Computed values

We ran DFT (PBEsol) on monoclinic Al₄Cu₃LiO₈ (C2, monoclinic) (-1.5% equibiaxial strain in (010), other strain components zero) and found that its average electron effective mass is 0.62 mₑ. We ran DFT (PBE) on rhombohedral antimony (-2% (10-10) biaxial strain) and found that its strain energy per atom is 4.469 meV per atom and its average in-plane stress (σxx + σyy)/2 (tensile > 0) is -1.203 GPa. When Cs2VPbBr6 (Fm-3m) is calculated with DFT (PBEsol), the ΔHf is -1.4 eV atom⁻¹. We ran DFT (PBEsol) on rhombohedral AlInO₃ (R32, rhombohedral) and found that its a-axis length is 5.188 Å, its unit-cell parameter c is 13.59 Å, its ρ is 5.969 g/cm^3, its average nearest-neighbor distance ⟨dNN⟩ is 1.971 Å, its shortest In–neighbor distance in the first coordination shell is 2.077 Å and its distance from indium to the furthest atom in its first coordination sphere is 2.283 Å. We ran AM05 on B1 scandium nitride and found that its volume per atom is 11 Å^3/atom. When ScN (Fm-3m) is measured, the volume is 11.39 Å³/atom (diffraction). We ran LAK on tetragonal O₄TiV (P-42₁m, tetragonal) (+1% (001) biaxial strain) and found that its magnetization M is 0.2 μ_B/atom. We ran DFT (PBEsol) on rhombohedral LiMoNaO₆Zr (R3, rhombohedral) (remark: without LO-TO splitting) and found that its maximum zone-center phonon frequency (no LO-TO splitting) is 875 cm⁻¹. We ran DFT (PBE) on Pt3PdSi4 (Pm) (-0.75% uniaxial strain along [100]) and found that its average DOS within approximately ±0.2 eV of the Fermi level is 0.231 states/eV per atom.